DFT results

According to SCAN, SnGe3Se3Te (Pm) (+1.8% shear strain between [100] and [010]) (remark: doubtful) has an electron effective mass m* of 0.23 m_e.
As measured, SiO2 (amorphous) has an electron mass of 0.5 m_e (film, tunnelling effective mass, thermally grown thin oxide, Fowler-Nordheim tunnelling). At the PBE level, quartz (silica) (P3_221) (external pressure of 5 GPa) shows an electron effective mass m* of 0.48 m_e.
At the PBEsol+D3(BJ) level, monoclinic ordered Ga0.5Al0.5P (Cm) (remark: doubtful) shows an electron effective mass m* of 0.34 m_e.
According to PW91, cubic Mg4Al6O12S (I-43m) has an electron effective mass m* of 0.39 m_e.
At the vdW-DF-cx level, CaCl2-type calcium bromide (Pnnm) (+2.4% biaxial strain parallel to (100), zero out-of-plane strain) shows an electron effective mass m* of 0.83 m_e.
At the WC level, rhombohedral Al4C3 (R-3m) shows an electron effective mass m* of 0.34 m_e.
According to rVV10, orthorhombic germanium monosulfide (Pnma) (remark: doubtful) has an electron effective mass m* of 0.32 m_e.
According to LDA, monoclinic GaAl5PAs5 (Cm) (remark: doubtful) has an electron effective mass m* of 0.32 m_e.
According to PW91, cubic ordered Ga0.25Al0.75N (P-43m) has an electron effective mass m* of 0.35 m_e.
Measurements on InGaP2 (alloy, F-43m) find an electron mass of 0.092 m_e (film, optically detected cyclotron resonance). According to r2SCAN, InGaP2 (Cm) (at 1.5 GPa) has an electron effective mass m* of 0.13 m_e.
At the GFN1-xTB (tight binding) level, trigonal ordered MoS1.5Se0.5 (P-3m1) (remark: doubtful: it relaxed to a cell whose proportions differ from the given one's by over 8%) shows an electron effective mass m* of 0.89 m_e.
At the r2SCAN level, LaScAl2O6 (P-3m1) (+1% biaxial strain in the (10-10) plane, other dimensions held) shows an electron effective mass m* of 2.23 m_e.